DFT results

SrHfPd2 (P4/mmm); optB86b-vdW; density of states N(E) averaged over approximately EF ± 0.2 eV 0.600 states/eV per atom; average vF 4.425 10⁵ m/s
W2MoGeC4 (P3m1); r2SCAN; cell volume per atom 12.6 Å3/atom
CaLaNS (R3m); PBEsol (remark: doubtful); directional harmonic mean hole mass ⟨1/mh*⟩⁻¹ 2.184 m_0
Na₂HgSnSe₃S (P1); r2SCAN; K0 27 GPa
WC-type TaC, sheared by +1.12% between the [112̄0] and [11̄00] axes; HSE06; calculated bandgap energy 0.00 eV
Ba₂SrAu₃O₆ (C2/m); PBEsol; K0 55 GPa
B₃PAsSb (P3m1), under an applied pressure of 8 GPa; PBEsol (remark: without LO-TO splitting); highest Γ-point phonon frequency 829 1/cm
Na3AgO2 (Ibam); MACE-MPA-0 (machine-learned potential); cell volume per atom 15.3 Å3/atom; vs experiment: volume 14.74 Å³/atom (diffraction)
Ca₂SnTe₃ (P3̄m1); MACE-MPA-0 (machine-learned potential); c44 31.39 GPa; Poisson's ratio (Hill) 0.238; longitudinal wave velocity of the polycrystalline aggregate 3.739 km/s; transverse sound velocity vt of the polycrystalline aggregate 2.193 km/s; Debye temperature ΘD from the average sound velocity 225.4 K
CuNb₂Sb₃ (P4̄m2), -1.5% [001] uniaxial strain; HSE06; softest optical mode frequency at q = 0 (negative if unstable) 94.20 1/cm
LiNi₂Au₉ (P3̄m1), at the lattice parameters of LiPd₂Au₉; HISS; calculated bandgap energy 0.00 eV
LiIrS₂ (P6₃/mmc); DD-r2SCANH; calculated smallest direct gap 1.781 eV
Al₅As₂Sb₃ (I4̄m2); PBEsol+D3; electron band mass 0.14 m_0
Mg₂HgZnS₄ (P4̄m2); PBEsol (remark: without LO-TO splitting); highest Γ-point phonon frequency 394 1/cm
Cu3TaS3Te (R3m); PET-MAD-S 1.6 (machine-learned potential); softest optical mode frequency at q = 0 (negative if unstable) 73.04 1/cm; Tr(κL)/3 at room temperature 4.103 W m⁻¹ K⁻¹; κL perpendicular to c at room temperature 4.018 W m⁻¹ K⁻¹; phonon thermal conductivity along the c-axis at room temperature 4.275 W m⁻¹ K⁻¹; lattice thermal conductivity (κxx + κyy + κzz)/3 at room temperature with one isotope per element 4.147 W m⁻¹ K⁻¹
D022 VNi₃, sheared by +2.25% between the [100] and [001] axes; PBEsol (remark: without LO-TO splitting); highest Γ-point phonon frequency 280 1/cm
Ca₂Rh (Fm3̄m); PET-OMAD-S (machine-learned potential); softest optical mode frequency at q = 0 (negative if unstable) 133.9 1/cm
Sc₃Bi₂Se (Immm); r2SCAN+SOC; cell volume per atom 24.8 Å3/atom
AlVO₄ (F4̄3m), biaxial ε∥ = +2%, (001) plane; r2SCAN (remark: without LO-TO splitting); highest Γ-point phonon frequency 1040 1/cm
Hg₄Ag₃ (I4/mmm); HSE06; cell volume per atom 20.6 Å3/atom
AuPdSb (P2₁3); HSE06 (remark: doubtful); density of states N(E) averaged over approximately EF ± 0.4 eV 0.340 states/eV per atom
Ba₄Zn₄SiGePb₂ (Imm2); SevenNet-l3i5 (machine-learned potential); K0 33 GPa
KAgO₂ (C2/c); r2SCAN; E_form -0.76 eV atom⁻¹
GaAl₃As₂Sb₂ (P3m1), sheared by +1.12% between the [0001] and [112̄0] axes; HISS+SOC; calculated bandgap energy 0.52 eV
Ge₅Si₇ (P3m1); PET-OMAD-S (machine-learned potential); softest optical mode frequency at q = 0 (negative if unstable) 45.38 1/cm; Tr(κL)/3 at room temperature 38.70 W m⁻¹ K⁻¹; κL perpendicular to c at room temperature 44.78 W m⁻¹ K⁻¹; phonon thermal conductivity along the c-axis at room temperature 26.52 W m⁻¹ K⁻¹; lattice thermal conductivity (κxx + κyy + κzz)/3 at room temperature with one isotope per element 44.08 W m⁻¹ K⁻¹
rutile TaO2 (P42/mnm); PET-OMat-S (machine-learned potential); cell volume per atom 11.9 Å3/atom; vs experiment: TaO2 (I41/a): volume 11.31 Å³/atom (diffraction)
Li₂InAlSe₃S (Cm); HSE06; calculated bandgap energy 2.57 eV
LiLa₂AuO₂Te₂ (P4̄m2), biaxial ε∥ = +1.5%, (001) plane; MS-B86bl; cell volume per atom 22.0 Å3/atom
Ta₂MoN₃ (R32); HSE12s (remark: without LO-TO splitting); highest Γ-point phonon frequency 609 1/cm
Ti₂Sn (I4/mmm), at the lattice parameters of Hf₂Sn; HSE06; calculated bandgap energy 0.00 eV
InGaSe₂ (Cc); r2SCAN; cell volume per atom 27.5 Å3/atom
MgCrF6 (R-3); vdW-DF-cx; calculated bandgap energy 0.00 eV